DFT results

Formula & Symmetry & Case & Functional & Remark & Result & experimental value \\
\hline
PbSi$_{5}$Ge$_{6}$ & P3m1 & ε_[0001] = -1.5%, uniaxial & PBE & - & volume 23.2 Å³/atom & - \\
Co$_{3}$ZnC & Pm$\bar{3}$m & nonmagnetic calculation & PBEsol & doubtful & density of states within about 0.4 eV of the Fermi level 0.971 states/eV per atom & - \\
Sr2HfTaO6 & C2/m & - & PBE & - & formation energy -3.12 eV/atom & - \\
CrNbN$_{2}$ & P4/mmm & - & MACE-MPA-0 (machine-learned potential) & - & elastic constant C44 22.83 GPa; Poisson's ratio (Hill average) 0.386 & - \\
TaP & I4$_{1}$md & - & optB88-vdW & - & shear modulus (Hill average) 116.5 GPa; Young's modulus (Hill average) 292.9 GPa; energy relative to the WC type structure -0.840 meV/atom; Poisson's ratio (Hill average) 0.257; longitudinal speed of sound in a polycrystal 5.688 km/s; transverse speed of sound in a polycrystal 3.253 km/s & - \\
ordered GaP$_{0.25}$Sb$_{0.75}$ & Amm2 & - & PET-OMAD-S (machine-learned potential) & - & volume 26.2 Å³/atom & - \\
Si5C7 & Cm & -1% biaxial strain in the (010) plane & GFN1-xTB (tight binding) & - & density of states within about 0.4 eV of the Fermi level 0.116 states/eV per atom & - \\
CaSrSn2O6 & Fm-3m & - & MACE-MPA-0 (machine-learned potential) & - & volume 13.7 Å³/atom & - \\
CuAu-ordered InGaP2 & P-4m2 & - & PBE & - & calculated smallest direct gap 0.735 eV & InGaP2 (alloy, F-43m): band gap 1.9 eV (295 K) \\
ordered PbS$_{0.5}$Te$_{0.5}$ & C2/m & ε_[001] = +3%, uniaxial & PET-OMat-S (machine-learned potential) & - & energy relative to the unstrained cell 3.808 meV/atom; uniaxial stress, positive in tension 1.348 GPa & - \\
trigonal Se & - & - & PET-OMat-S (machine-learned potential) & - & volume 29.8 Å³/atom & volume 27.10 Å³/atom (diffraction) \\
ZrS$_{3}$ & P2$_{1}$/m & (001)-plane biaxial strain: +2% & r²SCAN+D3(BJ) & - & lowest optical phonon at the zone centre (negative if imaginary) 81.46 cm⁻¹ & - \\
Bi$_{2}$LuO$_{4}$Cl & P4/mmm & - & PBEsol & - & shear modulus (Hill average) 41.90 GPa; Young's modulus (Hill average) 106.9 GPa; elastic constant C11 180.8 GPa; elastic constant C12 101.5 GPa; elastic constant C13 32.93 GPa & - \\
HfGe & Fm-3m & - & PBE & - & density of states within about 0.2 eV of the Fermi level 0.264 states/eV per atom; mean Fermi velocity 4.753 10⁵ m/s; shear modulus (Hill average) 48.99 GPa; Young's modulus (Hill average) 128.6 GPa; elastic constant C11 269.4 GPa; elastic constant C12 37.17 GPa & - \\
Pt$_{3}$Zr$_{2}$Ba$_{2}$O$_{8}$ & I4/mmm & at the lattice parameters of Ba$_{2}$Zr$_{2}$Ni$_{3}$O$_{8}$ & PBEsol & - & mean distance to the nearest neighbour 2.114 Å; mean distance from the Pt site to its 4 nearest neighbours 1.947 Å & - \\
ordered W$_{0.5}$Mo$_{0.5}$S$_{2}$ & - & 2D sheet, uniaxial ΔL/L$_{0}$ = +3% along the in-plane direction orthogonal to a shortest lattice vector & PBE & - & electron affinity 4.19 eV & - \\
MnFe3N & Pm-3m & -1% uniaxial strain along [110] & TPSS & - & net magnetic moment 2.18 μB/atom & - \\
Fe6GaAs & P-6m2 & spins alternating (0001) planes & SCAN & doubtful: it includes the strain energy of another functional's geometry & energy relative to the ferromagnetic start 189.5 meV per Fe atom & - \\
VSi & Cmmm & - & PBE & - & lowest optical phonon at the zone centre (negative if imaginary) -55.55 cm⁻¹ & - \\
NiPtRu$_{2}$ & P3m1 & - & SevenNet-0 (machine-learned potential) & - & lowest optical phonon at the zone centre (negative if imaginary) 52.71 cm⁻¹ & - \\
ordered W$_{0.5}$Mo$_{0.5}$O$_{3}$ & P4/mmm & - & PET-MAD-S 1.6 (machine-learned potential) & - & volume 13.6 Å³/atom & - \\
TaHfVSe$_{6}$ & P3m1 & - & PBE+D3(BJ) & - & density of states within about 0.2 eV of the Fermi level 0.459 states/eV per atom; spin polarisation near the Fermi level 34.46 %; largest spin moment on one atom 1.197 μB & - \\
SnTe & R$\bar{3}$m & - & SCAN & doubtful: it includes the strain energy of another functional's geometry & formation energy -0.19 eV/atom & SnTe (Fm-3m): formation enthalpy -60.7 kJ/mol, or -0.315 eV/atom (298 K) \\
SnTl$_{2}$CdSb$_{4}$ & Cm & - & PET-OMAD-S (machine-learned potential) & - & volume 35.4 Å³/atom & - \\
VHfS$_{4}$ & - & 2D sheet & LDA & - & density of states within about 0.2 eV of the Fermi level 0.576 states/eV per atom; spin polarisation near the Fermi level 34.02 %; largest spin moment on one atom 0.636 μB & - \\
In2Ga2As3Bi & P3m1 & - & PET-OMat-S (machine-learned potential) & - & lowest optical phonon at the zone centre (negative if imaginary) 20.99 cm⁻¹ & - \\
RhIrAl2 & P4/mmm & - & MACE-MPA-0 (machine-learned potential) & - & shear modulus (Hill average) 108.1 GPa; Young's modulus (Hill average) 280.5 GPa; elastic constant C11 352.4 GPa; elastic constant C12 169.0 GPa; elastic constant C13 174.9 GPa; elastic constant C33 332.4 GPa & - \\
CrMnPAs & P3m1 & - & r2SCAN & - & net magnetic moment 1.34 μB/atom & - \\
MgGeN$_{2}$ & P3m1 & (0001)-plane biaxial strain: +1% & PBEsol & - & energy relative to the unstrained cell 2.194 meV/atom; mean in-plane stress, positive in tension 3.021 GPa & - \\
ZnMg$_{5}$O$_{6}$ & P$\bar{6}$m2 & - & r²SCAN+D4 & - & hole mass (harmonic mean over directions) 2.921 m_e & - \\
Li$_{3}$AsO$_{4}$ & Pmn2$_{1}$ & (001)-plane biaxial strain: +0.5% & PBE & - & hole mass (harmonic mean over directions) 3.040 m_e; energy relative to the unstrained cell 0.147 meV/atom; mean in-plane stress, positive in tension 0.704 GPa & - \\
B2 RuAl & Pm-3m & at 4 GPa & r2SCAN & without LO-TO splitting & highest zone-center phonon frequency 335 cm-1 & - \\